Computed values

When a neutral Si vacancy defect in ordered Ge0.5Si0.5O2 (No. 14) (relative to the pure elements, supercell of 36 atoms) is calculated with PBEsol, the formation energy E_f is 14.59 eV.
When the (11-20) surface of MgCd2SeTe2 (P3m1) (9.1 Å film) is calculated with HSE06@PBE, the theoretical band gap is 2.36 eV.
We ran revPBE on Sb substituting for Te (next to 3 Ta) in TaWTe4 (P-6m2) (25% Sb) (remark: doubtful: the average over energy may be far from the value at the Fermi level itself, and can even change the other way) and found that its average DOS within approximately ±0.4 eV of the Fermi level is 0.433 states/eV per atom.
We ran LDA on a sheet of MoSSe (P63mc) (4 layers) (remark: doubtful) and found that its vacuum work function is 3.89 eV.
We ran vdW-DF2 on TiVO4 (No. 65) and found that its average DOS within approximately ±0.2 eV of the Fermi level is 0.501 states/eV per atom, its spin polarisation in the vicinity of the Fermi level is 99.97 % and its largest local magnetic moment (spin contribution) is 0.947 μB.
We ran r²SCAN on Sb substituting for S (next to 1 Mg and 3 Zn) in Mg2Zn2S3Se (P3m1) (under +1.6% of biaxial strain in the (0001) plane (on the ordered crystal's own axes), 16.7% Sb) and found that its theoretical energy gap between occupied and unoccupied states is 0.000 eV.
When a sheet of WSSe (No. 164) (thickness 1 layer) is calculated with optB88-vdW (remark: doubtful), the ionization potential is 6.01 eV.
When a neutral Bi vacancy defect in trilithium bismuthide (No. 194) (24-atom simulation cell, Li-rich chemical potentials) is calculated with PBEsol, the formation energy E_f is 0.72 eV.
When a (001) film of silicon dioxide (thickness ≈ 8 Å) is calculated with HSE06, the electron affinity χ is 3.88 eV.
When neutral C in an interstitial position in Ta3B2 (No. 127) (30 atoms per supercell) is calculated with r²SCAN, the average DOS within approximately ±0.4 eV of the Fermi level is 0.240 states/eV per atom.
We ran PBEsol on Pb2CGe(11-20) (No. 160) (4.1 Å thick) and found that its electron affinity χ is 4.00 eV.
When LiPd2Sn (No. 225) is calculated with r²SCAN, the a-axis length is 6.295 Å. Experiment gives it a = 6.264 Å (diffraction).
When GeSb2SeTe3 (R3m) is calculated with LDA (remark: doubtful: the gap is so narrow that the bands may be inverted), the orientationally averaged effective hole mass (harmonic average) is 0.075 m_e.
We ran LDA on FeCoNi(100) (No. 12) (5.9 Å thick) (remark: doubtful) and found that its average DOS within approximately ±0.2 eV of the Fermi level is 1.516 states/eV per atom and its spin polarisation in the vicinity of the Fermi level is 3.24 %.
When a P substitutional on As in aluminium arsenide (No. 119) (1-in-27 doping, with +1.5% equibiaxial strain parallel to (001)) is calculated with PBE, the theoretical widest DOS gap near the Fermi level EF is 1.333 eV and the theoretical energy gap between occupied and unoccupied states is 1.333 eV. Experiment gives undoped AlAs (F-43m) a band gap of 2.16 eV.
When orthorhombic nickel monosilicide (No. 62) is calculated with PBEsol (remark: doubtful: it includes the strain energy of another functional's geometry), the E_f is -0.59 eV per atom. Measurements on it find a formation enthalpy of -85.3 kJ/mol (298 K).
When ScMnNi2P2(010) (No. 26) (6.9 Å thick) is calculated with PET-OMat-S (machine-learned potential), the specific surface energy is 1.57 J m-2.
When a sheet of r-BN (R3m) (1 layer) is calculated with HSE06@PBE, the theoretical band gap is 5.64 eV. As measured, BN (R3m) has an optical gap of 6.15 eV (film, 1 layer, 4 K, deep-UV reflectance contrast).
We ran vdW-DF-C09 on face-centered cubic iridium(001) (9.6 Å thick) (remark: doubtful: it includes the strain energy of another functional's geometry) and found that its specific surface energy is 3.94 J m-2.
We ran r²SCAN on ordered W0.5Mo0.5Se2 (No. 164) and found that its theoretical widest DOS gap near the Fermi level EF is 0.965 eV and its theoretical energy gap between occupied and unoccupied states is 0.965 eV. In the lab, W0.5Mo0.5Se2 (monolayer, P63/mmc) shows an optical gap of 1.63 eV (monolayer, 12 K, photoluminescence).
When a sheet of stannous oxide is calculated with LDA, the theoretical widest DOS gap near the Fermi level EF is 2.404 eV and the theoretical energy gap between occupied and unoccupied states is 2.404 eV.
When Na3AlP2 (C2/c) is calculated with PBEsol, the a-axis length is 9.036 Å, the b is 13.17 Å and the unit-cell edge length c is 6.013 Å.
We ran PET-MAD-S 1.6+D3(BJ) (machine-learned potential) on PtPdSe2S2 (No. 14) and found that its volume per atom is 20.9 Å3/atom.
When ZnHgSTe(11-20) (No. 156) (6.5 Å thick) is calculated with PBE+D3, the electron affinity χ is 3.82 eV.